formula & symmetry & system & theory & remark & result & expt. \\
\hline
Al$_2$SeO$_6$ & Pnnm & - & hybrid DFT (HSE06) & - & calculated least direct gap 5.08 eV; calculated band gap with spin-orbit coupling 5.09 eV; density 4.51 g/cm³; energy above competing phases 53 meV/atom & - \\
Mo$_3$RbSe$_3$(21-30) & P6$_3$/m & - & DFT (r2SCAN) & - & work function 3.57 eV & - \\
CuGa$_3$N$_{20}$O$_{56}$(010) & C2 & - & r2SCAN+rVV10 & - & surface energy 0.22 J/m² & - \\
Ag3Cu3P2S8 & P1 & - & hybrid DFT (HSE06) & - & calculated least direct gap 2.52 eV; calculated band gap with spin-orbit coupling 2.39 eV; density 4.41 g/cm³; energy above competing phases 6 meV/atom & Ag1.5Cu1.5PS4 (alloy, Pmn21): band gap 2.37 eV (diffuse reflectance) \\
PtGeS & Pca2$_1$ & - & DFT (r2SCAN) & - & calculated band gap 1.03 eV & - \\
MgAlO(PO4) & Pnnm & - & hybrid DFT (HSE06) & - & calculated band gap 6.11 eV & - \\
Mg3HgTe4 & I-42m & - & a fit to the RPA's screening (on r2SCAN's bands) & - & inverse range of the screening 1.10 Å⁻¹ & - \\
CuYCaAs$_2$(21-30) & P6$_3$mc & - & DFT (r2SCAN) & - & surface energy 1.11 J/m² & - \\
InCuTeS & Cc & - & the study of doping limits (r2SCAN+rVV10, against HSE06's band edges) & - & p-type doping limit above the valence-band top -0.20 eV; n-type doping limit below the conduction-band bottom 0.09 eV & - \\
Hf$_{11}$N$_{12}$ & P-1 & - & DFT-PBEsol & - & volume 11.8 Å³ per atom & - \\
rubidium hexafluorohafnate & P-3m1 & - & G0W0 with the Bethe-Salpeter equation (from r2SCAN) & - & calculated optical gap by G0W0 and the Bethe-Salpeter equation 9.38 eV; energy of the lowest direct exciton by G0W0 and the Bethe-Salpeter equation 9.41 eV; calculated binding energy of the exciton that the optical gap counts 2.53 eV & - \\
Ir$_4$Rh & I4/m & - & r2SCAN+rVV10 & - & volume 14.0 Å³ per atom & - \\
GaCdCuSe$_3$(100) & Cm & - & DFT (r2SCAN) & may be polar & surface energy 0.47 J/m² & - \\
MgPb$_2$Sr$_3$O$_8$ & Pm & - & DFT (r2SCAN) & - & calculated least direct gap 1.78 eV & - \\
palladium selenite & C2/m & gap: HSE06, wavelength: 589, thickness: 500 & r2SCAN+rVV10 with independent particles and HSE06's gap & - & spread of the onset of absorption between polarisations 0.50 eV; absorption coefficient at 589 nm 0.00 per μm; limiting solar efficiency of a film 500 nm thick 5.7 %; electronic permittivity by independent particles 4.68 & - \\
FeTaGe & Pnma & - & r2SCAN+rVV10 & - & net magnetic moment 0.00 μB per atom & - \\
IrLa$_2$NaO$_6$ & P2$_1$/c & - & DFT (r2SCAN) & - & shear modulus 50 GPa; Young's modulus 132 GPa & - \\
PdGeSb(100) & P2$_1$/c & - & RPBE & - & adsorption energy of N by RPBE 1.44 eV & - \\
alpha-germanium monosulfide(100) & - & - & r2SCAN+rVV10 & - & ionization potential 5.07 eV & GeS (orthorhombic (GeS-type, Pnma)): ionisation energy 5.7 eV (photoemission) \\
scheelite-type BaWO4 & I41/a & (001) surface & r2SCAN+rVV10 & - & semilocal electron affinity 2.12 eV; semilocal ionisation energy 7.35 eV & - \\
FeSi$_{26}$C$_{27}$ & F-43m & - & DFT (r2SCAN) & - & formation energy -0.23 eV per atom & - \\
h-yttrium indium oxide(10-10) & - & - & DFT (r2SCAN) & - & surface energy 1.23 J/m² & - \\
V$_4$NaO$_8$ & Cm & - & DFT (r2SCAN) & - & net magnetic moment 0.38 μB per atom & - \\
AlInBaTe$_4$ & I222 & - & G0W0 with the Wannier-Mott model (from r2SCAN) & with the binding by the Wannier-Mott model & energy of the lowest direct exciton by G0W0 and the Bethe-Salpeter equation 2.47 eV & - \\
MgPd2In3 & Cmcm & (421) surface & DFT (r2SCAN) & - & surface energy 0.95 J/m² & - \\
beta-zinc diphosphide & P2$_1$/c & carriers: electrons & hybrid DFT (HSE06) & - & least vertical distance from the electrons' band to the next, near its edge, in HSE06 0.16 eV; least vertical distance from the electrons' band to the next, near its edge, in HSE06, up to 5 eV 0.16 eV & - \\
Tb5Se6 & C2/m & (010) surface & r2SCAN+rVV10 & - & surface energy 0.68 J/m² & - \\
Sn$_{15}$Pt$_{16}$Mg$_{33}$ & Fmm2 & NM calculation & DFT (r2SCAN) & - & density 7.60 g/cm³; cohesive energy 3.67 eV/atom; states at Fermi level 0.156 per eV per atom & - \\
TaZrN & P4/nmm & - & DFT-PBEsol & - & mean surface energy of the equilibrium shape 2.20 J/m²; share of the equilibrium shape on its main form of face 38 %; flatness of the equilibrium shape 1.097; elongation of the equilibrium shape 1; sphericity of the equilibrium shape 0.87; formation energy of a 5 nm particle -0.992 eV per atom & - \\
epsilon1-Cu3Ge & Pmmn & (001) surface & PET-MAD, on structures that it relaxed and DFT didn't & on (001), next to Cu & barrier to splitting gaseous H2O by a learned potential, which relaxed the structures 0.88 eV; barrier to splitting adsorbed H2O by a learned potential, which relaxed the structures 1.23 eV; transition-state energy for splitting H2O by a learned potential, which relaxed the structures 0.88 eV & - \\
kusachiite (copper bismuthate) & - & - & DFT-PBEsol & - & formation energy -1.08 eV per atom & - \\
Pd5Ga2Si & Pbam & - & DFT (r2SCAN) & - & shear modulus 42 GPa; Young's modulus 114 GPa & - \\